Q: What does PBE give for TiPt2Al3 (P-3m1)?
A: The E_f is -0.56 eV atom⁻¹.

Task: estimate the MACE-MPA-0 (machine-learned potential) result for CaZn₂PAs (P3m1).
Answer: single-crystal elastic constant C44 24.98 GPa, polycrystalline Poisson's ratio ν (Hill average) 0.276, longitudinal sound speed in the polycrystalline material 4.768 km s⁻¹, polycrystalline shear wave velocity 2.653 km s⁻¹ and Debye temperature from elastic wave velocities 321.4 K

Task: estimate the PBE0 result for BaSnHf₂O₆ (P4/mmm) (at 5 GPa).
Answer: calculated smallest direct gap 4.966 eV

Q: What does GW (G0W0 from PBE) give for InAlO3 (P63/mmc)?
A: The calculated electronic band gap is 4.10 eV.

Q: What does r2SCAN+rVV10 give for galena (PbS) (Fm-3m) (started as R3m)?
A: The polycrystalline Poisson's ratio ν (Hill average) is 0.269, the longitudinal sound speed in the polycrystalline material is 3.721 km s⁻¹, the polycrystalline shear wave velocity is 2.090 km s⁻¹ and the Debye temperature from elastic wave velocities is 233.1 K.
In experiments on it, the Poisson's ratio is 0.27 (polycrystal, PECS sintered), the longitudinal speed of sound is 3460 m/s (NaCl type), the transverse speed of sound is 2.049 km/s (295 K, Voigt-Reuss-Hill average of measured elastic constants) and the Debye temperature is 227 K (cubic, single crystal).

Task: estimate the PBEsol result for HfNbCN (R3m).
Answer: E_f -1.29 eV atom⁻¹

Task: estimate the PBEsol result for CsMoO₃ (Pm3̄m).
Answer: mass density 7.030 g/cm³, avg. NN distance r_NN 2.181 Å, cell length a 4.029 Å and mean O-site bond distance (CN = 2) 2.014 Å

Q: What does rigid-ion Morse (force field) give for gadolinium scandate (Pnma) (+1.6% uniaxial strain along [010])?
A: The mean atomic volume is 12.8 Å³/atom.
In experiments on unstrained GdScO3 (Pnma), the volume is 12.47 Å³/atom (diffraction).

Q: What does PBEsol give for HfTa2NbC4 (I4/mmm) (+2.25% biaxial strain in the (110) plane, other dimensions held)?
A: The electronic density of states near the Fermi level (within about 0.2 eV) is 0.302 states/eV per atom, the strain energy per atom is 25.52 meV/atom and the average of the two in-plane principal stresses (tension taken as positive) is 15.68 GPa.

Q: What does PBE give for Cd₂AsCl (R3m) (+2.4% biaxial strain in the (0001) plane)?
A: The lowest zone-centre optic mode frequency (negative when imaginary) is 18.55 cm-1.

Q: What does HSE06 give for HfZrGe₂O₈ (Amm2) (on the lattice of HfZrTi2O8)?
A: The calculated smallest direct gap is 2.186 eV.

Task: estimate the PBEsol result for Cr2Si (P-3m1) (remark: doubtful).
Answer: magnetic moment per atom 0.58 μ_B/atom

Q: What does HSE06@PBE give for CaHfO₂S (P4/mmm) (at 3 GPa)?
A: The calculated smallest direct gap is 4.215 eV.

Q: What does SevenNet-0 (machine-learned potential) give for Y₂ScAlO₆ (P4/mmm) (remark: without LO-TO splitting)?
A: The highest-frequency Γ mode without LO–TO splitting is 803 cm-1.

Q: What does r2SCAN give for AuMnVF₆ (P4₂nm)?
A: The max. atomic spin moment m_s is 4.620 μB.

Q: What does PW91 give for cubic antiperovskite Mn₃ZnC?
A: The magnetic moment per atom is 1.36 μ_B/atom.
In experiments on Mn3ZnC (Pm-3m), the saturation moment per atom is 0.6 μB (perovskite).